1. Mg2CdHg4S7 (R3m, #160), (0001)-plane biaxial strain: +1.5%, cell clamped out of plane: DFT (r2SCAN) calculated min. direct gap 0.492 eV
2. SrCaSb (I4/mmm, #139), external pressure of 4 GPa: r2SCANh (remark: doubtful) calculated min. direct gap 0.622 eV
3. Ba2SrCaO4 (P2/m), +5.4% shear strain between [100] and [010]: DD-r2SCANH calculated min. direct gap 4.811 eV
4. MgZnCd2Te4 (Cm), -3% biaxial strain in the (010) plane: GW (G₀W₀@r2SCAN) calculated min. direct gap 2.153 eV
5. IBr3 (P-1, #2), external pressure of 1 GPa: r2SCAN+D3(BJ) calculated min. direct gap 1.167 eV
6. ferroelectric LiNbO3 (R3c), +0.5% biaxial strain in the (11-20) plane: DD-r2SCANH calculated min. direct gap 5.854 eV; vs expt.: unstrained LiNbO3 (R3c): smallest direct gap 4.12 eV (optical absorption)
7. Na2LaScSeS3 (Pm): hybrid DFT (HSE06) calculated min. direct gap 2.851 eV
8. Pb4MgSe2Te3 (R3m, #160): HISS calculated min. direct gap 1.266 eV, orientationally averaged effective hole mass (harmonic average) 0.171 m0
9. Cu2GeSSe2 (Cmc21, #36), +2.4% biaxial strain parallel to (010): hybrid DFT (HSE06) calculated min. direct gap 0.906 eV, E_strained − E_unstrained 8.964 meV per atom, average in-plane stress (tensile positive) 2.806 GPa
10. In5Al2P7 (R3m, #160): hybrid DFT (HSE06) calculated min. direct gap 1.898 eV, orientationally averaged effective hole mass (harmonic average) 0.256 m0
11. Ga4SnSb2Te (I-42m, #121), external pressure of 4 GPa: Hartree-Fock calculated min. direct gap 6.163 eV
12. magnesium hafnate (R32, #155): DSH calculated min. direct gap 7.160 eV
13. H4NF (P-43m, #215), shear strain of +3% between the [110] and [001] directions: SCAN0 calculated min. direct gap 10.15 eV, E_strained − E_unstrained 0.437 meV per atom, τ 0.780 GPa
14. InAlTe3 (Cc, #9): rMS-RPBEl calculated min. direct gap 1.301 eV
15. sodalite-type Mg4P6N12S: r2SCAN+D4 calculated min. direct gap 5.708 eV
16. BeAg2TiSe4 (I-4, #82): DFT (r2SCAN) calculated min. direct gap 1.594 eV
17. Sc2Tl2SSe3 (P3m1): ωB97X calculated min. direct gap 6.505 eV
18. YSc3In2N6 (P3m1, #156), +3% biaxial strain parallel to (10-10): DFT (PBEsol) calculated min. direct gap 0.814 eV
19. LiHfRhSi (F-43m, #216): hybrid DFT (HSE06) calculated min. direct gap 2.605 eV
20. ZnHg2SeTe2 (P3m1, #156): hybrid DFT (HSE06) calculated min. direct gap 0.169 eV
21. LiHgBiF6 (P3), -0.5% uniaxial strain along [0001]: HISS calculated min. direct gap 6.298 eV
22. Th2NAsO (P3m1, #156): HISS calculated min. direct gap 1.971 eV
23. TiSi3C4 (R3m, #160): hybrid DFT (HSE06) calculated min. direct gap 2.367 eV, orientationally averaged effective hole mass (harmonic average) 0.674 m0, arithmetic mean of the Voigt and Reuss shear moduli 98.95 GPa, modulus of elasticity (Hill average) 257.2 GPa, elastic stiffness coefficient c11 439.9 GPa, elastic stiffness coefficient c12 113.7 GPa
24. Sr4BaS5 (I4/mmm, #139): evGW@r2SCAN calculated min. direct gap 4.263 eV
25. BaSrSTe (R3m, #160): hybrid DFT (HSE06) calculated min. direct gap 2.912 eV, orientationally averaged effective hole mass (harmonic average) 0.483 m0
26. Na3HF2 (Immm), -1.6% uniaxial strain along [001]: evGW0@r2SCAN calculated min. direct gap 9.765 eV
27. Li2PbGeS4 (I-42m, #121), +2.4% uniaxial deformation along [001], cell otherwise fixed: hybrid DFT (HSE06) calculated min. direct gap 3.049 eV
28. AgCaYF6 (P3, #143): hybrid DFT (HSE06) calculated min. direct gap 5.717 eV
29. Cd4Bi6O13 (Amm2, #38): DFT (r2SCAN) calculated min. direct gap 2.205 eV
30. MgHg2S3 (Cc, #9), uniaxially strained by +3.6% along [010]: DFT (r2SCAN) calculated min. direct gap 0.933 eV
31. Ag2HgGeSe3Te (Cm, #8), external pressure of 1 GPa: HSE12 calculated min. direct gap 0.785 eV
32. tetragonal zirconia, shear strain of +4.5% between the [100] and [001] directions: SCAN calculated min. direct gap 4.710 eV; vs expt.: ZrO2 (tetragonal, P42/nmc): smallest direct gap 5.87 eV (film, nanostructure, 5 nm layers in Al2O3 nanolaminate, Al2O3 absorption subtracted, optical transmission and reflection)